Calculated properties

We ran r²SCAN+rVV10 on Na2Bi2V3F17 (P-1) and found that its enthalpy of formation is -3.01 eV/atom.
We ran r2SCAN on cubic Co6RhIr (Fm-3m, No. 225) and found that its enthalpy of formation is 0.01 eV/atom.
When hexagonal dipotassium ditelluride (P63/mmc, No. 194) is calculated with PBE, the magnetization M is 0.00 μB per atom.
When trigonal NaMgGaP2 (P3m1, No. 156) is calculated with HSEsol, the enthalpy of formation is -0.56 eV/atom.
When Sr2AsF (Pnma) is calculated with r2SCAN, the enthalpy of formation is -2.44 eV/atom.
We ran r²SCAN+rVV10 on rhombohedral Tl3La2Br12Cl3 (R32, No. 155) and found that its magnetization M is 0.00 μB per atom.
We ran r²SCAN+rVV10 on trigonal dicesium uranium hexachloride (P-3m1, No. 164) and found that its atomic volume is 31.8 Å^3/atom. When it is measured, the volume is 32.80 Å³/atom (diffraction).
We ran r2SCAN on monoclinic Hg2AsF6 (P21/c, No. 14) and found that its volumetric mass density is 6.36 g/cc, its ΔE vs. competing phases is -2 meV per atom and its cohesive energy per atom is 2.91 eV/atom.
When orthorhombic Li2FeBr4 (Cmmm, No. 65) is calculated with r2SCAN, the enthalpy of formation is -1.30 eV/atom.
When hexagonal CoReCl6 (P-6, No. 174) is calculated with r²SCAN+U+rVV10, the enthalpy of formation is -0.83 eV/atom.
When monoclinic Cr3S4 is calculated with r2SCAN, the magnitude of the spin polarization at the Fermi level is 99 %.
When BaLa2Fe2O7 (I4/mmm) is calculated with r²SCAN+rVV10, the magnetization M is 0.00 μB per atom.
When hexagonal CsRe3Te3 (P63/m, No. 176) is calculated with r²SCAN+rVV10, the volumetric mass density is 9.03 g/cc, the cohesive energy per atom is 4.76 eV/atom and the N(E_F) is 0.658 per eV per atom.
We ran r²SCAN with spin-orbit coupling in second variation on trigonal CsCoFeO4 (P312, No. 149) and found that its magnetic anisotropy energy density K calculated with the r²SCAN functional is -0.04 MJ/m³, its magnetic anisotropy energy (MAE) per magnetic atom calculated with the r²SCAN functional is -0.015 meV and its r2SCAN orbital moment on the atom with the largest magnetic moment is 0.012 μ_B.
When triclinic sodium ethanedioate (P-1, No. 2) is calculated with PBE0, the calculated E_g^dir is 6.28 eV, the volumetric mass density is 2.27 g/cc and the ΔE vs. competing phases is 26 meV per atom.
We ran r2SCAN on VRe (Pm-3m) and found that its atomic volume is 13.8 Å^3/atom.
When CaMgGe2O6 (C2/c) is calculated with r2SCAN, the volumetric mass density is 4.28 g/cc, the ΔE vs. competing phases is -18 meV per atom and the cohesive energy per atom is 5.32 eV/atom.
When monoclinic Li3MnCl6 (C2, No. 5) is calculated with r²SCAN+U, the calculated E_gap is 0.36 eV.
When monoclinic LuTiTaO6 (Cc, No. 9) is calculated with PBE, the magnetization M is 0.00 μB per atom.
We ran r2SCAN on orthorhombic Cr3GeN (Cmcm, No. 63) and found that its maximum local moment m_max is 2.48 μ_B, its spontaneous magnetization is 0.00 T and its magnitude of the spin polarization at the Fermi level is 0.0 %.
We ran r²SCAN+rVV10 on I-copper(I) tetrathiomolybdate and found that its magnetization M is 0.00 μB per atom.
When monoclinic vanadium(IV) oxyfluoride (Cc, No. 9) is calculated with HSE06, the calculated E_gap is 3.86 eV.
We ran r²SCAN+rVV10 on monoclinic Ca2Pd2Ga (C2/c, No. 15) and found that its enthalpy of formation is -0.78 eV/atom.
We ran HSE06 on cubic Cs3AgF4 (Pm-3m, No. 221) and found that its calculated E_g^dir is 4.06 eV.
When rhombohedral CoMnS2 (R3m, No. 160) (transition: Néel) is calculated with r²SCAN linear response, the paramagnetic Curie temperature θ_p from linear-response theory is -1052 K.
When hexagonal elpasolite Cs2NaCrF6 is calculated with r²SCAN+U (remark: the magnetic order is undecided), the magnetization M is 0.30 μB per atom.
We ran r²SCAN+rVV10 on monoclinic Be2As2O7 (Pm, No. 6) and found that its magnetization M is 0.00 μB per atom.
We ran r2SCAN on tetragonal LuCu2Si2 (I4/mmm, No. 139) and found that its magnetization M is 0.00 μB per atom.
When tetragonal Li3FeO4 (I-42m, No. 121) is calculated with r²SCAN+U, the maximum local moment m_max is 2.42 μ_B, the spontaneous magnetization is 0.42 T and the energetic preference for ferromagnetism over the lowest-lying alternative ordering is 10 meV per magnetic atom.
When K5Ag3F12 (C2/m) is calculated with r2SCAN, the enthalpy of formation is -2.17 eV/atom.
We ran PBE on tetragonal terbium tetraboride (P4/mbm, No. 127) (spin-unpolarized) and found that its modulus of elasticity in shear is 145 GPa and its Young's modulus is 343 GPa.
When rhombohedral LuB3C3 (R-3c, No. 167) is calculated with r2SCAN, the atomic volume is 10.9 Å^3/atom.